LaBiO2I2 (P4mm, tetragonal)
functional: rVV10
C13: 19.32 GPa
C33: 30.68 GPa
C44: 12.08 GPa
ν (Hill average): 0.266

CaMg2As2 (P-3m1)
functional: MACE-MPA-0 (machine-learned potential)
V/N: 23.8 Å³/atom
measured: volume = 23.26 Å³/atom (diffraction)

ordered KMg0.5Zn0.5F3 (Fm-3m, cubic)
functional: DFT (PBEsol)
polycrystalline shear wave velocity: 3.363 km/s
Debye temperature from elastic constants: 474.6 K

HfPtSi (P63mc)
functional: PET-OMat-S (machine-learned potential)
bulk modulus K: 165 GPa

PdGa2F6 (Fm-3m)
functional: hybrid DFT (HSE06)
calculated lowest direct bandgap: 2.475 eV

Fe3AlNi2 (P3m1, trigonal)
functional: PBEsol+SOC
magnetic moment per atom: 1.33 Bohr magnetons per atom

SrAg5 (P6/mmm, hexagonal), -1.5% (11-20) biaxial strain
functional: DFT (PBEsol)
min. optical phonon freq. at Γ (imag. as negative): 52.73 cm-1

PbSi6C7 (I-4m2, tetragonal)
functional: DFT (PBEsol)
enthalpy of formation: 0.06 eV per atom

dimanganese arsenide (P4/nmm, tetragonal), +1% [100] uniaxial strain
functional: DFT (r2SCAN)
V/N: 15.7 Å³/atom
measured: unstrained Mn2As (P4/nmm): volume = 14.86 Å³/atom (diffraction)

AgAuCuSbS4 (P222, orthorhombic)
functional: DFT (r2SCAN)
min. optical phonon freq. at Γ (imag. as negative): -56.26 cm-1

δ-AuSn (P63/mmc, hexagonal), +2.4% (0001) biaxial strain
functional: PET-OMat-S (machine-learned potential)
remark: without LO-TO splitting
top zone-centre optical mode: 166 cm-1

ordered RuCuZn1.5Cd0.5 (Fmmm, orthorhombic), +2% (001) biaxial strain
functional: WC
average DOS within approximately ±0.2 eV of the Fermi level: 0.461 states/eV per atom

TlCoCl3 (P63/mmc), -1.6% biaxial strain in the (10-10) plane
functional: PET-OMat-S (machine-learned potential)
V/N: 24.6 Å³/atom

Ta4NbW (C2/m, monoclinic)
functional: DFT (PBEsol)
bulk modulus K: 218 GPa

Al2PTaO8 (Cmmm, orthorhombic)
functional: DFT (LDA)
remark: doubtful
electron band mass: 0.88 m_0

ordered Mg0.5Hg0.5Te0.5Se0.5 (Cm, monoclinic)
functional: r²SCANh
remark: doubtful: it includes the strain energy of another functional's geometry
excess enthalpy over a mechanical mixture of Cm MgHgSe2 and Cm MgHgTe2: -8.639 meV/atom